Simulation summary

* CsI [Fm-3m], Br substituting for I, 1 in 16: GGA-PBE (remark: doubtful: it includes the strain energy of another functional's geometry) substitution energy E_sub -0.4 eV
* (110)-oriented zinc-blende CoN surface, film thickness 6.0 Å: GGA-PBE calculated electronic band gap 0.0 eV
* TaMoS3Se [P3m1, no. 156], As atom occupying a Se lattice site, substitution level 1/4: PBE+D3(BJ) (remark: doubtful) DOS within ~0.4 eV of EF 0.503 states/eV per atom
* hcp Fe, substitutional W atom, dopant: W, 4.17%: DFT-LDA (remark: doubtful) DOS within ~0.4 eV of EF 1.348 states/eV per atom
* WNbSe3Te [P3m1, no. 156], Bi atom occupying a W lattice site, substitution level 1/4: r2SCAN+SOC (remark: doubtful: it includes the strain energy of another functional's geometry) substitution energy E_sub 3.3 eV
* BP [P63/mmc, no. 194], nanosheet, 2L: HSE calculated minimum direct band gap 0.843 eV [lab value: BP (F-43m): smallest direct gap = 4.25 eV (film, photo- and electroreflectance)]
* (010)-oriented Bi3SbS2Te4 surface [Cm, no. 8], film thickness 6.3 Å: DFT-LDA ionisation energy 5.1 eV
* (11-20)-oriented InGaSb2 surface [P3m1, no. 156], film thickness 9.1 Å: GGA-PBE CBM depth below vacuum 3.8 eV
* BiSb3S3Te3 [Cm, no. 8]: HSE06@PBE calculated minimum direct band gap 0.528 eV
* SnO2 [P63mc, no. 186], nanosheet, 5L: r2SCAN+D3(BJ) electron effective mass m* 0.28 m_e
* WTi [Cmmm, no. 65]: GGA-PBE DOS within ~0.4 eV of EF 1.294 states/eV per atom
* α-Cr: GGA-PBE (remark: doubtful) DOS within ~0.2 eV of EF 0.709 states/eV per atom, avg. Fermi velocity vF 5.165 10⁵ m/s
* NiCoFe [P3m1, no. 156]: PET-OMat-S (machine-learned potential) atomic volume 11 Å³/atom
* GaAl3P4 [P-43m, no. 215]: PBE0 (remark: doubtful: it includes the strain energy of another functional's geometry) E_mix (ref. AlP and GaP, both F-43m) 1.842 meV per atom
* W, (110) film, about 9 Å thick, with Ta for the outermost W: GGA-PBEsol DOS within ~0.2 eV of EF 0.606 states/eV per atom
* VMn2Al [Fm-3m], Ni substituting for Al, 12.5% Ni: r²SCAN (remark: doubtful) DOS within ~0.4 eV of EF 0.430 states/eV per atom, spin polarisation of the electronic states near the Fermi level 20.98 %, total spin magnetic moment of the cell 34.16 Bohr magnetons, maximum atom-resolved spin moment 3.365 Bohr magnetons
* alpha-rhombohedral B, neutral Li interstitial, 48-atom supercell, referenced to the pure elements: GGA-PBE (remark: doubtful: it includes the strain energy of another functional's geometry) E_form 0.8 eV
* ZnCdTe2 [P-4m2, no. 115], neutral Cd vacancy, 32-atom supercell, referenced to the pure elements: GGA-PBE (remark: doubtful: it includes the strain energy of another functional's geometry) E_form 1.7 eV
* (0001)-oriented AlMoSi surface [P3212, no. 153], film thickness 11.0 Å: GGA-PBEsol γ_surf 2.3 J/m2
* Ti2S3Se [P3m1], neutral Se vacancy, 24-atom cell, from the pure elements: DFT-LDA E_form 1.1 eV
* (010)-oriented AlInScN3 surface [Imm2, no. 44], film thickness 4.5 Å: WC ionisation energy 4.4 eV
* GaAl4InN6 [Cm, no. 8]: HSE06@PBE calculated electronic band gap 3.6 eV
* (10-10)-oriented AlCo surface [P63/mmc, no. 194], film thickness 7.0 Å: GGA-PBEsol (remark: doubtful: the cells may differ in a second way, such as a distortion that only some of them made, so their differences needn't come from the stated change) electron work function 4.4 eV
* (11-20)-oriented WTaN2 surface [P3m1, no. 156], film thickness 6.1 Å: r²SCAN (remark: doubtful: it includes the strain energy of another functional's geometry) γ_surf 1.2 J/m2